1. ThRhPdH in No. 187: r2SCAN net magnetic moment μ 0.0 μB/atom
2. α′-calcium borohydride: r2SCAN ΔEf -0.4 eV atom⁻¹
3. langasite-type BNGS: HSE06 theoretical Eg 5.2 eV
4. Li₅Pd₄Zn₂Ga₇ in No. 164: a learned potential, Reuss's bound at 300 K, on a structure that the potential relaxed and DFT didn't MLIP-predicted bulk modulus (Reuss average) at room temperature 75.9 GPa
5. KHgAs in No. 63: r2SCAN+rVV10 (remark: without LO-TO splitting) highest-frequency Γ mode without LO–TO splitting 230 cm⁻¹
6. 1T-titanium ditelluride: LDA volume 25 Å3/atom; vs observed: volume 26.76 Å³/atom (diffraction)
7. Li₂Ti₃ZnBi₃ in No. 193: r2SCAN+rVV10 mass per unit volume 8.00 g/cm^3, formation energy with respect to competing phases 81 meV atom⁻¹, cohesive energy of the solid 3.33 eV atom⁻¹, density of states at the Fermi level 0.40 per eV per atom
8. SnSO₄ (stannous sulfate) in No. 62: HSE06 optical permittivity ε_opt 3.09, minimum optical phonon frequency at q = 0 -22 cm⁻¹, maximum zone-center phonon frequency with LO-TO splitting 1220 cm⁻¹
9. Pd₂AuHg in No. 139: r2SCAN ΔEf -0.2 eV atom⁻¹
10. BaZnTh2N4 in P-3m1: r2SCAN+rVV10 mass per unit volume 7.94 g/cm^3, formation energy with respect to competing phases 60 meV atom⁻¹, cohesive energy of the solid 5.80 eV atom⁻¹
11. Li2Cd2AsI3 in P-4m2: r2SCAN+rVV10 volume 33 Å3/atom
12. SnSiF6 in P1: r2SCAN (remark: without LO-TO splitting) highest-frequency Γ mode without LO–TO splitting 737 cm⁻¹
13. NaSnP in No. 186: r2SCAN with independent particles and HSE06's gap variation of the optical absorption onset with polarisation 0.56 eV
14. KAg₂P in No. 70: r2SCAN+rVV10 minimum optical phonon frequency at q = 0 36 cm⁻¹, maximum zone-center phonon frequency with LO-TO splitting 436 cm⁻¹
15. Sc2RuIr in Fm-3m: r2SCAN with the coupling to phonons γ (r2SCAN) 4.89 mJ/(mol K²)
16. ZnGeP₂O₇ in No. 143: r2SCAN theoretical Eg 4.8 eV
17. ordered GeSb₀.₅P₁.₅ in No. 62: r2SCAN ΔEf 0.0 eV atom⁻¹
18. Ta₂BeSi in No. 38, wavelength: 633, thickness: 10: PBEsol minimum plasma frequency over polarization directions 3.64 eV, Ep,mid/Ep,max of the three principal plasma energies 0.93, reflectivity at 633 nm 53 %, negative of the ratio of the real to the imaginary part of the permittivity at 633 nm 0.00, lightness L* 77, CIELAB red–green component 1
19. LiZr2GaAl4 in P4/mmm: r2SCAN ΔEf -0.5 eV atom⁻¹
20. Na₅Li₄Ta₃S₁₂ in No. 13: HSE06 theoretical Eg 2.6 eV
21. Ti2Nb8Cu in I4/mmm: linear response in r2SCAN electron-phonon coupling constant 1.18
22. LuAgZnS₃ in No. 160: r2SCAN, of the electrons alone RI 2.411, double refraction 0.096
23. double perovskite Sr₂YSbO₆: r2SCAN average lattice thermal conductivity κL at room temperature without isotope scattering (Boltzmann transport equation, r2SCAN) 3.39 W m⁻¹ K⁻¹, four-phonon (4ph) share of scattering among the phonons responsible for heat transport at room temperature from the Peierls–Boltzmann equation in r2SCAN 10 %
24. LaTeCl in No. 129: r2SCAN+rVV10, quasi-harmonic to first order mean linear thermal expansion coefficient at room temperature from r2SCAN 13.7 10⁻⁶/K, r²SCAN mean coefficient of linear thermal expansion (CLTE) between 300 and 1000 K 14.0 10⁻⁶/K, Grüneisen γ (300 K, r²SCAN) 1.80, r2SCAN thermal pressure coefficient at room temperature 2.53 MPa/K